Simulation summary

Task: estimate the r2SCAN meta-GGA result for orthorhombic YF3 (space group Pnma).
Answer: V/N 12.0 Å³ per atom
Experiment gives it a volume of 11.96 Å³/atom (diffraction).

Task: estimate the r2SCAN+D3 result for copper(I) chromite (space group R-3m).
Answer: m_spin(Cr) 2.39 μ_B
Measurements on it find an ordered moment of 2.8 μB (for Cr, give or take 0.2, the largest moment of an elliptical helix, at 5 K, by neutron diffraction, on a single crystal).

Task: estimate the DFT (PBEsol) result for ytterbium dichloride (space group Pbca).
Answer: cell parameter a 6.565 angstrom, lattice constant b 12.821 angstrom and c-axis length 6.815 angstrom
Experimentally, YbCl2 (Pbca) has a = 6.7, b = 13.18, c = 6.96 Å (diffraction, on the paper's own axes).

Task: estimate the diffusion Monte Carlo result for ScCl3 (space group R-3) (on the r2SCAN+rVV10 structure).
Answer: cohesive energy (Ec) 4.37 eV/atom
Experiment gives ScCl3 (R-3) a cohesive energy of 4.45 eV per atom (heats of formation).

Task: estimate the HSE06 hybrid DFT result for inverse spinel CuFe2O4 (space group Imma).
Answer: V/N 10.5 Å³ per atom

Q: What does vdW-DF-cx give for rock-salt TiC (space group Fm-3m)?
A: The aggregate shear modulus is 189 GPa, the aggregate Young's modulus is 457 GPa, the ν (polycrystalline) is 0.211, the C11 is 555 GPa, the C12 is 119 GPa and the C13 is 119 GPa.
As measured, it has a shear modulus of 186 GPa (single crystal, 298 K), a Young's modulus of 448 GPa (bulk value), a Poisson's ratio of 0.19 (ceramic, 298 K, hot-pressed, pulse echo overlap), a C11 of 513 GPa (single crystal, 298 K) and a C12 of 113 GPa (NaCl structure).

Q: What does r2SCAN0 give for niobium tin carbide MAX phase (space group P6_3/mmc)?
A: The C33 is 308 GPa, the C44 is 132 GPa and the C66 is 92.5 GPa.

Q: What does revTPSS give for Cu2ZnSiS4 (space group Pmn21)?
A: The computed lowest direct bandgap is 1.45 eV.
Measurements on it find a smallest direct gap of 3.32 eV (wurtz-stannite, 300 K).